Computed values

| Crystal | Space group | Theory | Atomic volume [Å3/atom] | measured |
|---|---|---|---|---|
| Mg2SnGeP4 | I-4 | DFT-r2SCAN | 24 | - |
| K1 Mo1 O6 Ta1 | P3 | DFT-r2SCAN | 16 | - |
| SnAs2S2 | R-3m | r2SCAN+rVV10 | 24 | - |
| Au6 Ba3 Sb8 Th3 | R3 | r2SCAN+rVV10 | 27 | - |
| Be2 Te3 Zn1 | I-4m2 | r2SCAN+rVV10 | 24 | - |
| Si3 Tc5 | P4/mmm | DFT-r2SCAN | 13 | - |
| Bi1 C2 Na1 O6 | Pmc2_1 | rev-vdW-DF2 | 12 | - |
| ZnGaAlO4 | Imma | DFT-r2SCAN | 10 | - |
| Ge31 Si1 | P3m1 | DFT-r2SCAN | 23 | - |
| Si13As9 | P2/m | DFT-r2SCAN | 26 | - |
| Ti3AlO | Pm-3m | DFT-r2SCAN | 14 | - |
| Si6 Ta1 W2 | C222 | DFT-r2SCAN | 14 | - |
| N6 Ti2 Zn3 Zr1 | Cc | r2SCANh | 12 | - |
| Hf1 Te1 | P-6m2 | DFT-PBEsol | 23 | - |
| C3 Ta5 V1 | P31m | DFT-r2SCAN | 13 | - |
| YBO3 (yttrium borate) | R-3c | DFT-PBEsol | 12 | YBO3 (Cmcm): volume 10.89 Å³/atom (diffraction) |
| In1 Pd1 | P6_3/mmc | r2SCAN+rVV10 | 20 | - |
| Al1 Ga12 Os4 | C2/m | DFT-r2SCAN | 16 | - |
| Ge1 O5 W1 | P-1 | r2SCANh | 10 | - |
| Al3 La3 O12 Sc2 | Ia-3d | DFT-HSE06 | 13 | - |
| Al5 Bi2 La1 S12 | I4_1/acd | DFT-r2SCAN | 21 | - |
| Ga1 Re1 Si1 | P4/nmm | DFT-r2SCAN | 14 | - |
| Al1 As2 Rb1 Zn1 | I-4m2 | DFT-r2SCAN | 25 | - |
| Bi1 Rh1 Te1 | Pbca | r2SCAN+rVV10 | 24 | - |
| Be2AsP | P212121 | DFT-r2SCAN | 14 | - |
| Ge2 Pb1 Sn3 Te6 | P3m1 | r2SCAN+rVV10 | 31 | - |
| O8 Si1 Te2 | P2/c | DFT-HSE06 | 13 | - |
| P1 S2 Sc3 | Immm | DFT-r2SCAN | 18 | - |
| Ge1 Li1 Mg4 Pd4 Sb3 | Pmm2 | r2SCAN+rVV10 | 19 | - |
| Bi1 O6 V1 W1 | Pna2_1 | r2SCAN+U | 12 | - |
| Bi8 Cu2 Li1 Sb1 | P3m1 | r2SCAN+rVV10 | 30 | - |
| Al3 Cu9 Si1 | P-43m | DFT-r2SCAN | 12 | - |